Computed values

formula	space group	system	functional	result	experimental value
NaB6 (sodium boride)	Pm-3m	-	r²SCAN+rVV10	average volume per atom 10 Å^3/atom	-
Ti4O5 (titanium oxide)	I4/m	-	r2SCAN	volumetric mass density 5.00 g/cc; formation energy ΔEcp relative to the most competing phases 55 meV per atom; cohesive energy Ec 6.61 eV/atom; D(EF) 0.39 per eV per atom	-
sodium tricyanomethanide (NaC4N3)	P-1	-	r2SCAN	low-frequency dielectric constant 4	-
CrV2O7 (chromium vanadium oxide)	C2	-	r²SCAN+U	average volume per atom 13 Å^3/atom	-
TlHgCl3	Pnma	-	r²SCANh	calculated smallest direct band-gap energy Eg,dir 3.78 eV; calculated band gap with SOC 3.74 eV; volumetric mass density 5.94 g/cc; formation energy ΔEcp relative to the most competing phases -14 meV per atom	band gap 2.74 eV (single crystal, 292 K, optical absorption edge)
WCrPt2	Pmm2	-	r2SCAN	largest local moment 3.16 μ_B; magnetization 0.00 T; Fermi-level spin polarization magnitude 0.0 %; energy of the lowest non-ferromagnetic order relative to the ferromagnetic state -275.6 meV per magnetic atom	-
Cs2CrI4 (cesium chromium iodide)	P-1	-	r²SCAN+rVV10	largest local moment 3.71 μ_B; magnetization 0.00 T; energy of the lowest non-ferromagnetic order relative to the ferromagnetic state -3.8 meV per magnetic atom	-
CuScS2 (copper scandium sulfide)	P-3m1	-	r2SCAN	net spin moment 0.0 μB per atom	-
PbReO4Cl	Pmn2_1	-	r²SCAN+rVV10	net spin moment 0.0 μB per atom	-
BaPb	P212121	-	PBE	average volume per atom 41 Å^3/atom	-
yttrium metaborate (YB3O6)	P1	-	r2SCAN	shear modulus of elasticity 96 GPa; tensile modulus 235 GPa	-
Mg3Mn2TiO6 (magnesium manganese titanium oxide)	C2	transition: Curie	PBE force theorem	Curie–Weiss temperature from the magnetic force theorem -485 K	-
RbW2I2Br5	Fdd2	-	r²SCAN+U	net spin moment 0.0 μB per atom	-
beta-iron(II) selenide	P4/nmm	-	r²SCAN+rVV10	largest local moment 3.05 μ_B; magnetization 0.00 T; energy of the lowest non-ferromagnetic order relative to the ferromagnetic state -355 meV per magnetic atom	-
Rb3NiO2(O2)2	P1	-	r²SCAN+U	largest local moment 0.79 μ_B; magnetization 0.12 T; energy of the lowest non-ferromagnetic order relative to the ferromagnetic state -4 meV per magnetic atom	-
lithium calcium silicate (Li2CaSiO4)	I-42m	-	HSE06	calculated smallest direct band-gap energy Eg,dir 7.73 eV	-